Simulation summary

CrMo2Fe6Si3 [Immm] | PBEsol | atomic volume 11.3 Å³/atom
ZnP2 (zinc diphosphide) [I4122] | PET-MAD-S 1.6 (machine-learned potential) | atomic volume 18.6 Å³/atom; vs measured: ZnP2 (P41212): volume 19.99 Å³/atom (diffraction)
MgYCuZn [F-43m] | WC | atomic volume 17.9 Å³/atom
Ca2ScC3 [Immm] | MS1 | atomic volume 17.4 Å³/atom
orthorhombic SiS2 [Ibam], +1.5% uniaxial strain along [100] | rVV10 (remark: doubtful: it relaxed to a cell whose proportions differ from the given one's by over 8%) | atomic volume 24.4 Å³/atom; vs measured: unstrained SiS2 (Ibam): volume 24.96 Å³/atom (diffraction)
In4GaAs5 [Imm2], -1% uniaxial strain along [100] | PET-OMAD-S (machine-learned potential) | atomic volume 27.0 Å³/atom
C54 TiSi2 [Fddd], -2.4% uniaxial strain along [100] | TM | atomic volume 13.5 Å³/atom; vs measured: unstrained TiSi2 (Fddd): volume 14.14 Å³/atom (diffraction)
PdIn [Pm-3m], -1% biaxial strain in the (111) plane | PET-MAD-S 1.6 (machine-learned potential) | atomic volume 17.3 Å³/atom
NaSbSe2 [R-3m] | HSE12s | atomic volume 25.7 Å³/atom
Ag3GeS4 [I-42m] | r2SCAN | atomic volume 22.4 Å³/atom
Mg2TeO5 [Cmcm] | PBEsol | atomic volume 12.3 Å³/atom
BaPbBO3Br [P3], +2.4% biaxial strain in the (0001) plane | MACE-MPA-0 (machine-learned potential) | atomic volume 25.8 Å³/atom
SrPd4In [F-43m] | rSCAN | atomic volume 18.8 Å³/atom
SrHgO2 [P63/mmc] | PBEsol | atomic volume 19.9 Å³/atom; vs measured: SrHgO2 (P3221): volume 20.14 Å³/atom (diffraction)
CoCu2In2 [P3m1], at 16 GPa | PET-OMat-S (machine-learned potential) | atomic volume 14.7 Å³/atom
WFe3Si2 [P4/mmm] | HSE12 | atomic volume 10.8 Å³/atom
Pb4SnS4Se [R-3m], -2% equibiaxial strain in (0001) | vdW-DF-cx | atomic volume 25.5 Å³/atom
NbAuAl2 [P4/mmm] | r2SCAN+SOC | atomic volume 16.0 Å³/atom
Mg2Sn2SSe3 [Pmm2] | PBEsol | atomic volume 23.0 Å³/atom
AgIr7 [P4/mmm], -0.5% equibiaxial strain in (110) | HSE12s+SOC | atomic volume 14.3 Å³/atom
NiAuIn [Imma], uniaxially strained by +1% along [010] | r2SCAN | atomic volume 18.4 Å³/atom
PbBi2TiO6 [R3] | PBEsol | atomic volume 14.9 Å³/atom
BaSrPb4Te6 [C2/m] | PET-OMAD-S (machine-learned potential) | atomic volume 35.5 Å³/atom
WMoSi2 [P-6m2] | PET-OMAD-S (machine-learned potential) | atomic volume 14.5 Å³/atom